Task: estimate the PBEsol result for RuCoNiAl<sub>3</sub> [P4mm, No. 99] (remark: without LO-TO splitting).
Answer: maximum zone-center phonon frequency (no LO-TO splitting) 391 cm-1

Q: What does PET-OMat-S (machine-learned potential) give for GaAl2AsN4 [I-42m] (remark: without LO-TO splitting)?
A: The maximum zone-center phonon frequency (no LO-TO splitting) is 622 cm-1.

Task: estimate the PBE result for NaCl-type SrS (remark: without LO-TO splitting).
Answer: maximum zone-center phonon frequency (no LO-TO splitting) 173 cm-1
In the lab, it shows a zone-centre TO phonon of 194 cm⁻¹ (NaCl type).

Task: estimate the PET-OMAD-S (machine-learned potential) result for Au<sub>2</sub>CuIn [P-6m2, No. 187] (remark: without LO-TO splitting).
Answer: maximum zone-center phonon frequency (no LO-TO splitting) 207 cm-1

Task: estimate the PBEsol result for In<sub>2</sub>AlP<sub>2</sub>As [P3m1, No. 156] (remark: without LO-TO splitting).
Answer: maximum zone-center phonon frequency (no LO-TO splitting) 423 cm-1

Task: estimate the SevenNet-l3i5 (machine-learned potential) result for rock-salt HfN (remark: without LO-TO splitting).
Answer: maximum zone-center phonon frequency (no LO-TO splitting) 439 cm-1

Task: estimate the PBEsol result for SnSi7 [P-4m2] (remark: without LO-TO splitting).
Answer: maximum zone-center phonon frequency (no LO-TO splitting) 485 cm-1

Q: What does PBEsol give for rock-salt TiB [Fm-3m, No. 225] (remark: without LO-TO splitting)?
A: The maximum zone-center phonon frequency (no LO-TO splitting) is 538 cm-1.

Task: estimate the PET-MAD-S 1.6 (machine-learned potential) result for RuIrAgCu [P3m1, No. 156] (remark: without LO-TO splitting).
Answer: maximum zone-center phonon frequency (no LO-TO splitting) 255 cm-1

Q: What does r2SCAN give for WMoBSi [P3m1, No. 156] (remark: without LO-TO splitting)?
A: The maximum zone-center phonon frequency (no LO-TO splitting) is 673 cm-1.

Task: estimate the PBEsol result for LiRhO<sub>2</sub> [R-3m, No. 166] (remark: without LO-TO splitting).
Answer: maximum zone-center phonon frequency (no LO-TO splitting) 820 cm-1

Q: What does PBEsol give for Ti<sub>2</sub>CuIn [I4/mmm, No. 139] (remark: without LO-TO splitting)?
A: The maximum zone-center phonon frequency (no LO-TO splitting) is 279 cm-1.

Q: What does PET-MAD-S 1.6 (machine-learned potential) give for Nb4CN2 [I4/mmm] (remark: without LO-TO splitting)?
A: The maximum zone-center phonon frequency (no LO-TO splitting) is 604 cm-1.

Q: What does PBEsol give for cuprite (Cu<sub>2</sub>O) (at 16 GPa) (remark: without LO-TO splitting)?
A: The maximum zone-center phonon frequency (no LO-TO splitting) is 766 cm-1.
When Cu2O (cuprite, Pn-3m) at ambient pressure is measured, the highest zone-centre phonon is 605 cm⁻¹ (single crystal, infrared reflectance with Kramers-Kronig transformation).

Task: estimate the PET-OMAD-S (machine-learned potential) result for zinc-blende HgTe (remark: without LO-TO splitting).
Answer: maximum zone-center phonon frequency (no LO-TO splitting) 109 cm-1
Measurements on HgTe (zinc blende, F-43m) find a highest zone-centre phonon of 116 cm⁻¹ (film, 1.5 K, resonant Raman scattering).

Q: What does PET-OMAD-S (machine-learned potential) give for InBNAs [R3m] (on the lattice of InBNP) (remark: without LO-TO splitting)?
A: The maximum zone-center phonon frequency (no LO-TO splitting) is 1009 cm-1.